Calculated properties

* CuIn5Se8 (P-42m): r2SCAN+rVV10 crystallographic density Dx 5.48 g/cm^3, energy above the convex hull of competing phases 1 meV/atom, crystal binding energy relative to isolated atoms 3.42 eV per atom
* B2 LaMg (Pm-3m): DFT (r2SCAN) atomic volume 31.5 Å³ per atom; vs experiment: volume 31.05 Å³/atom (diffraction)
* RuAsSe (P2_1/c): DFT (r2SCAN) atomic volume 17.8 Å³ per atom
* PrCo2Ga6 (P4/mmm): DFT (r2SCAN) crystallographic density Dx 7.76 g/cm^3, density of states at the Fermi level 0.249 per eV per atom
* ThRuTe (P4/nmm): r2SCAN+rVV10 (remark: the magnetic order is undecided) total magnetic moment per atom 0.30 μB/atom
* Nb, (110) slab: r2SCAN+rVV10 specific surface energy 2.48 J/m²; vs experiment: Nb (Im-3m): mean surface energy 2.1 J/m² (high temperature, printed temperature unit doubtful)
* ZnGeWO6 (P312): r2SCAN+rVV10 total magnetic moment per atom 0.00 μB/atom
* CoBe3Al2 (R3m): DFT (r2SCAN) crystallographic density Dx 3.77 g/cm^3, energy above the convex hull of competing phases 216 meV/atom, crystal binding energy relative to isolated atoms 3.98 eV per atom, density of states at the Fermi level 0.27 per eV per atom
* SiO2: α-quartz with 1 N and 1 O added, structure 4f3575: our DFT code (PBEsol) energy relative to the initial configuration -0.45 eV
* germanium containing 10^20.02 gallium atoms per cm³ and grown at 650 °C: HSE (25% exact exchange in Si, 33% in Ge) defect energies with mass action log10 of the hole concentration in cm⁻³ 20.02
* chromium(III) impurity in K2LiAlF6 at a pressure of 7.5 gigapascals: our DFT code and PySCF (periodic CASCI) ²E energy 1.933 eV, Franck–Condon excitation energy of the ⁴T_2 state 2.020 eV, Stokes shift of the ⁴T_2 emission 0.353 eV, emission transition energy 1.667 eV
* TbAlCH (R-3m), (10-17) slab: DFT (r2SCAN) specific surface energy 1.55 J/m²
* polar Dion–Jacobson phase CsNdNb2O7: DFT (r2SCAN) (remark: 4f moments left out) total magnetic moment per atom 0.00 μB/atom
* LiTm2AsS2 (P-3m1): DFT (r2SCAN) atomic volume 21.0 Å³ per atom
* SnGeO3 (R-3): vdW-DF-cx total magnetic moment per atom 0.00 μB/atom
* Rh2FeIn (Fm-3m): DFT (r2SCAN) total magnetic moment per atom 1.13 μB/atom
* Hf2Se (P-3m1), (01-11) slab: r2SCAN+rVV10 vacuum work function 3.73 eV
* BiICl2 (P-1): hybrid DFT (HSE06) calculated min. direct gap 3.60 eV
* Ru (10-12) twin interface containing Nb solute: VASP (PBEsol) work of separation per unit area 6.31 J/m², strengthening/embrittling energy (positive if embrittling) 0.027 eV per solute, E_seg of the least bound solute -0.971 eV, grain-boundary expansion eGB 0.531 angstrom
* Ca4Cu3P3 (R3m), (0001) slab: PET-MAD (on structures that it relaxed, not DFT) N2 dissociation barrier starting from the gas-phase molecule, with energies and relaxed structures from a machine-learned interatomic potential 1.77 eV, N2 dissociation barrier from the adsorbed state, with energies and relaxed structures from a machine-learned interatomic potential 2.85 eV
* Na3YCl6 (Fddd), element: Na, temperature: 600, vacancies: 2: PET-MAD corrected by r2SCAN+rVV10, by classical dynamics base-10 logarithm of the sodium tracer diffusivity D* (or its upper bound) at 600 K and 2% vacancies on the Na sublattice, by MD using a DFT-corrected machine-learning potential -5.89 cm²/s, log Na-ion conductivity (or upper bound) at 600 K with 2% Na vacancies -1.25 log₁₀ of S/cm
* solid solution of 20 mol% CuBr in CuI, Li-doped at a level of 10^16.5 cm⁻³, after growth at 350 °C with anion share 0.81: HSE (33% exact exchange) with PBEsol spin-orbit shift acceptor level measured from the valence-band edge 0.167 eV
* Pd4S (Cmcm): DFT (r2SCAN) crystallographic density Dx 9.07 g/cm^3, energy above the convex hull of competing phases 100 meV/atom, crystal binding energy relative to isolated atoms 3.99 eV per atom, density of states at the Fermi level 0.91 per eV per atom; vs experiment: Pd4S (P-421c): density 10.27 g/cm³ (single crystal, 298 K)
* Cu2Ga2Al (P-3m1), (0001) slab: DFT (r2SCAN) specific surface energy 0.79 J/m²